First-principles data

- Ag1 Cu1 Si1 Sr1 in R3m, rhombohedral, (11-20) slab, t_film = 4.2 Å: LDA work function 3.78 eV
- Cu4 Sc1 Y3 in Im-3m, cubic, Sr at the Sc position (Sr_Sc), substituted fraction x = 1/4: r2SCAN+D3(BJ) density of states within about 0.4 eV of the Fermi level 0.639 states/eV per atom
- AuCuSn2 in P312, (11-20) surface, 7.3 Å film: PET-OMAD-S (machine-learned potential) surface energy 0.73 J/m²
- CuGaAl in F-43m, (110) surface, 12.2 Å film: PBE+D4 (remark: doubtful: it includes the strain energy of another functional's geometry) surface energy 1.48 J/m²
- cristobalite-like GeSe2 in I-42d: PET-OMat-S (machine-learned potential) volume 29.9 Å³ per atom
- ordered W0.5Mo0.5Se2 in Pmma, orthorhombic, sheet, 1 ML: r2SCAN+rVV10 electron affinity 3.77 eV
- diniobium carbide (Nb2C) in P-3m1, trigonal, S at the C position (S_C), with 11.1% sulfur: PBEsol density of states within about 0.4 eV of the Fermi level 0.499 states/eV per atom
- As1 Cd1 Ge1 P1 in R3m, rhombohedral, (11-20) slab, t_film = 6.1 Å: PBEsol density of states within about 0.2 eV of the Fermi level 0.511 states/eV per atom
- ordered Ga0.6Al0.4As in R3m, rhombohedral, (11-20) slab, t_film = 8.0 Å: PBEsol electron affinity 4.19 eV
- Hf1 Pt1 S4 in P2/m, monoclinic, sheet, 1 ML: HSE06@PBE (remark: doubtful: the cell's symmetry or starting geometry may have kept it from a lower structure) electron affinity 4.92 eV
- ordered Ge0.75Si0.25 in P63mc, hexagonal: HSE06@PBE computed smallest direct gap 0.632 eV
- shandite-type Rh3Pb2Se2, Mn at the Pb position (Mn_Pb) (6-fold site), substituted fraction x = 1/8: LDA (remark: doubtful: it includes the strain energy of another functional's geometry) substitution energy 1.68 eV
- Al3 As2 Ga1 In1 P3 in Pm, monoclinic: MS2 (remark: doubtful: it includes the strain energy of another functional's geometry) energy of mixing from In4GaP3As2 and Al4GaP3As2 in the R3m structure 7.478 meV/atom
- lithium disilicate (Li2Si2O5) in Ccc2, orthorhombic, neutral O vacancy (V_O) (3-fold site), 36-site supercell: PBEsol largest shift of a host atom 0.376 Å
- ordered Sc0.8In0.2N in I4/m, tetragonal, (001) slab, t_film = 6.8 Å: PBE ionization potential 3.94 eV
- zirconium disilicide (ZrSi2) in Cmcm, orthorhombic, (001) slab, t_film = 5.5 Å: PBEsol work function 4.31 eV [lab value: ZrSi2 (Cmcm): work function = 3.8 eV (298 K)]
- Mo1 S4 Ti1 in P-6m2, hexagonal: GFN1-xTB (tight binding) (remark: doubtful: it relaxed to a cell whose proportions differ from the given one's by over 8%) density of states within about 0.4 eV of the Fermi level 0.378 states/eV per atom
- HgInAlO4 in R3m, (11-20) surface, 8.4 Å film: PBE mean distance to the nearest neighbour 1.933 Å, distance between the film's outermost nuclei 8.322 Å, shortest distance between two atoms 1.748 Å
- 3C-SiC in F-43m, (110) surface, 10.8 Å film, hydrogen-capped: HSE06@PBE ionization potential 5.68 eV
- Al2 As2 Ga1 P1 in P3m1, trigonal, neutral P on the As site (P_As) (next to 4 Al), pure-element reservoirs, 24-atom supercell: PBE formation energy -0.28 eV
- Cu2BrCl in P-4m2: PBEsol bulk modulus 58 GPa
- AlBNP in P3m1, (11-20) surface, 6.3 Å film: PBE surface energy 1.23 J/m²
- SrHfO3 in Pnma: LDA (remark: doubtful: it includes the strain energy of another functional's geometry) formation energy -3.82 eV per atom [lab value: formation enthalpy = -1784 kJ/mol (298 K, Kubaschewski's thermochemical tables)]
- ordered Ge0.25Si0.75O2 in P2/m, monoclinic: SevenNet-l3i5+D3(BJ) (machine-learned potential) shear modulus (Hill average) 173.8 GPa, Young's modulus (Hill average) 429.2 GPa